Calculated properties

According to PW91, Al₂NP(112̄0) (space group R3m, #160) (5.2 Å film) has a surface energy of 0.86 J/m².

According to DFT (PBEsol), the (11-20) surface of SrPtZnGa (space group R3m) (10.9 Å film) has a surface energy of 1.00 J/m².

According to PBEsol+D3(BJ), the neutral zinc vacancy (site 4 of 4) in MgZn₄O₅ (space group R3m, #160) (30-atom cell, from the pure elements) (remark: doubtful: it includes the strain energy of another functional's geometry) has a formation energy of 6.22 eV.

According to DFT (PBE), Ni₂AsI (space group P6̄m2, #187) has a density of states within about 0.2 eV of the Fermi level of 0.679 states/eV per atom and a mean Fermi velocity of 3.685 10⁵ m/s.

According to DFT (PBE), GaAl₄As₃Sb₂(112̄0) (space group R3m, #160) (8.4 Å film) has a mean distance to the nearest neighbour of 2.510 Å, a distance between the film's outermost nuclei of 7.329 Å and a shortest distance between two atoms of 2.451 Å.

According to DFT (r2SCAN), FeTi₂S₂Se₂(001) (space group C2/m, #12) (10.5 Å film) (remark: doubtful) has a density of states at the Fermi level of 0.541 states/eV per atom.

At the DFT (r2SCAN) level, antifluorite Mg₂Ge(311) (13.4 Å film) shows a work function of 3.87 eV.

At the PBE+D3(BJ) level, SnHgSeTe (space group R3m, #160) shows a lattice constant a of 4.353 Å, a lattice constant c of 23.89 Å, a density of 6.683 g/cm³, a mean distance to the nearest neighbour of 2.787 Å and a mean spacing of the layers of 7.962 Å.

According to DFT (r2SCAN), TaTi3Si4 (space group Pmmm) has a density of states within about 0.4 eV of the Fermi level of 0.546 states/eV per atom.

According to DFT (r2SCAN), zinc-blende BP(110) (14.4 Å film) (remark: doubtful: it includes the strain energy of another functional's geometry) has a surface energy of 2.10 J/m².

At the DFT (PBE) level, Mg₄Sn₃SiN₈ (space group R3m, #160) shows a bulk modulus of 120 GPa.

At the r2SCAN+D3(BJ) level, GeS₂ (space group P4₂/nmc, #137) shows a formation energy of -0.46 eV per atom. Experimentally, GeS2 (P21/c) has a formation enthalpy of -125 kJ/mol (at 298 K, by fluorine bomb calorimetry).